DFT results

formula  space group  case  theory  remark  result  experiment
orthorhombic AgCNS  -  Mo_{Ag}, 1 in 8  hybrid DFT (HSE06)  doubtful: the cell isn't fully relaxed  calculated largest energy gap near the Fermi level 1.455 eV; calculated E_LUMO − E_HOMO 1.455 eV; cell spin magnetic moment 3 Bohr magnetons; largest local spin magnetic moment μ_spin 1.698 Bohr magnetons  AgCNS (C2/c): band gap = 3.4 eV (powder, nanostructure, diffuse reflectance)
tetragonal Cd6S7Zn  I-4m2  V_{S}^0 (site 3 of 4), 28-atom cell  v2-sregTM  -  calculated largest energy gap near the Fermi level 1.099 eV; calculated E_LUMO − E_HOMO 1.099 eV  -
tetragonal S2Ti  I4/m  S_{Ti}^0, 36-atom cell  hybrid DFT (HSE06)  -  calculated largest energy gap near the Fermi level 1.203 eV; calculated E_LUMO − E_HOMO 1.203 eV  S2Ti (P-3m1): band gap = 0.3 eV (give or take 0.1, an indirect gap, at an unstated temperature, by angle-resolved photoemission, on a nearly stoichiometric sample)
wolframite-type ScTaO4  P2/c  Ag substituting for Sc, 12.5% Ag  hybrid DFT (HSE06)  -  calculated largest energy gap near the Fermi level 3.302 eV; calculated E_LUMO − E_HOMO 2.082 eV; cell spin magnetic moment 2 Bohr magnetons; largest local spin magnetic moment μ_spin 0.881 Bohr magnetons  -
triclinic AlPS3Se  P1  -  DFT (r2SCAN)  -  calculated largest energy gap near the Fermi level 2.345 eV; calculated E_LUMO − E_HOMO 2.345 eV  -
rhombohedral CdGeIn2O6  R3  -  DFT (r2SCAN)  -  calculated largest energy gap near the Fermi level 1.638 eV; calculated E_LUMO − E_HOMO 1.638 eV  -
rhombohedral O3TiV  R-3  Cl_{O}, 1 in 24  hybrid DFT (HSE06)  -  calculated largest energy gap near the Fermi level 1.305 eV; calculated E_LUMO − E_HOMO 1.305 eV; cell spin magnetic moment 1 Bohr magnetons; largest local spin magnetic moment μ_spin 2.477 Bohr magnetons  -
chalcopyrite AgGaTe2  -  Ta_{Ag}, 1 in 8  hybrid DFT (HSE06)  -  calculated largest energy gap near the Fermi level 0.585 eV; calculated E_LUMO − E_HOMO 0.000 eV  undoped AgGaTe2 (I-42d): band gap = 1.32 eV
tetragonal CdGa2O4  P-42m  V_{Cd}^0, 28-atom cell  WC  -  calculated largest energy gap near the Fermi level 1.109 eV; calculated E_LUMO − E_HOMO 0.502 eV  undoped CdGa2O4 (Fd-3m): band gap = 3.5 eV (powder, diffuse reflectance)
tetragonal AlBr4Cu  P-42c  Sn_{Al}, 1 in 4  hybrid DFT (HSE06)  -  calculated largest energy gap near the Fermi level 2.698 eV; calculated E_LUMO − E_HOMO 0.000 eV  undoped AlBr4Cu (P-42c): optical gap = 4.39 eV (powder, diffuse reflectance onset)
monoclinic HgMoO4  C2/c  Mo_{Hg}^0, 24-atom cell  hybrid DFT (HSE06)  -  calculated largest energy gap near the Fermi level 1.403 eV; calculated E_LUMO − E_HOMO 0.000 eV; cell spin magnetic moment 2.001 Bohr magnetons; largest local spin magnetic moment μ_spin 2.398 Bohr magnetons  -
orthorhombic BaClHO  Pnma  V_{Cl}^0, 32-atom cell  DFT (PBEsol)  -  calculated largest energy gap near the Fermi level 3.686 eV; calculated E_LUMO − E_HOMO 0.602 eV  -
tetragonal Mg2SiTe4  I-42m  V_{Mg}^0, 56-atom cell  HISS  -  calculated largest energy gap near the Fermi level 2.233 eV  -
Cu2ZnGeS2Se2  Fmm2  neutral Ge vacancy, 32-atom cell  hybrid DFT (HSE06)  doubtful: the run may have ended in a false, metastable or unconverged electronic or spin state  calculated largest energy gap near the Fermi level 0.884 eV; calculated E_LUMO − E_HOMO 0.000 eV  Cu2ZnGeS2Se2 (alloy, I-4): band gap = 1.69 eV (film, external quantum efficiency edge)
rhombohedral ordered In0.25Ga0.75Se0.75S0.25  R3m  -  HSE12s  -  calculated largest energy gap near the Fermi level 1.741 eV; calculated E_LUMO − E_HOMO 1.741 eV  -
rhombohedral F6GaRu  R-3  F_{i}^0, 32-atom cell  DFT (PBEsol)  doubtful  calculated largest energy gap near the Fermi level 0.623 eV  -
wolframite-type InO4V  P2/c  As_{O} (2-fold site), 1 in 16  WC  doubtful  calculated largest energy gap near the Fermi level 0.644 eV  -
orthorhombic Li2O  Pnma  Cd_{Li} (3-fold site), 1 in 32  DFT (r2SCAN)  -  calculated largest energy gap near the Fermi level 3.176 eV; calculated E_LUMO − E_HOMO 0.435 eV  undoped Li2O (Fm-3m): optical gap = 6.6 eV (optical absorption)
monoclinic Pb7Se3Te4  Cm  Cd_{Pb} (site 2 of 7), 1 in 21  HISS  -  calculated largest energy gap near the Fermi level 0.961 eV; calculated E_LUMO − E_HOMO 0.961 eV  -
orthorhombic ordered Hg0.5Zn0.5Se  Pmn2_1  -  hybrid DFT (HSE06)  -  calculated largest energy gap near the Fermi level 0.813 eV; calculated E_LUMO − E_HOMO 0.813 eV  -
YInO3  P63cm  Pt substituting for In, 1 in 6  hybrid DFT (HSE06)  -  calculated largest energy gap near the Fermi level 1.948 eV; calculated E_LUMO − E_HOMO 1.948 eV; cell spin magnetic moment 1 Bohr magnetons; largest local spin magnetic moment μ_spin 0.476 Bohr magnetons  undoped YInO3 (P63cm): band gap = 3.8 eV (powder, diffuse reflectance edge)
orthorhombic AlNOZn  Pmc2_1  As_{O}, 1 in 8  BEEF-vdW  -  calculated largest energy gap near the Fermi level 0.718 eV; calculated E_LUMO − E_HOMO 0.066 eV  -
triclinic Cd7S6Se  P1  In_{Cd} (site 4 of 7), 1 in 14  DFT-LDA  -  calculated largest energy gap near the Fermi level 0.497 eV; calculated E_LUMO − E_HOMO 0.000 eV  -
monoclinic CuS3ScSn  P2_1/m  Cu_{i}^0, 36-atom cell  r²SCAN+SOC  doubtful: the cells may differ in a second way, such as a distortion that only some of them made, so their differences needn't come from the stated change  calculated largest energy gap near the Fermi level 1.186 eV; calculated E_LUMO − E_HOMO 0.000 eV  -
spinel CdIn2Se4  -  V_{Cd}^0, 28-atom cell  TM  -  calculated largest energy gap near the Fermi level 0.784 eV; calculated E_LUMO − E_HOMO 0.000 eV  undoped CdIn2Se4 (phase not stated): band gap = 1.55 eV (298 K)
CrO6Pd2  -  2D sheet  DFT (r2SCAN)  -  calculated largest energy gap near the Fermi level 0.701 eV; calculated E_LUMO − E_HOMO 0.000 eV  -
Zn5S2SeTe2  I-4m2  -  r²SCAN+D4  -  calculated largest energy gap near the Fermi level 1.554 eV; calculated E_LUMO − E_HOMO 1.554 eV  -
tetradymite-type Bi2SeTe2  -  Na_{Bi}, 1 in 14  rVV10  -  calculated largest energy gap near the Fermi level 0.348 eV; calculated E_LUMO − E_HOMO 0.000 eV  undoped Bi2SeTe2 (R-3m): band gap = 0.3 eV
K2RuO2F4  C2/m  -  hybrid DFT (HSE06)  -  calculated largest energy gap near the Fermi level 3.223 eV; calculated E_LUMO − E_HOMO 3.223 eV  -
BiInO3  Pnma  Al substituting for In, 1 in 8  r²SCAN+D3(BJ)  -  calculated largest energy gap near the Fermi level 3.216 eV; calculated E_LUMO − E_HOMO 3.216 eV  -
trigonal GeS3Se3Sn2  P3m1  -  HSE06+D3(BJ)  -  calculated largest energy gap near the Fermi level 0.921 eV; calculated E_LUMO − E_HOMO 0.921 eV  -
CsNa2As  Pmmn  neutral Na vacancy, 32-atom cell  DFT-LDA  -  calculated largest energy gap near the Fermi level 0.210 eV; calculated E_LUMO − E_HOMO 0.000 eV  -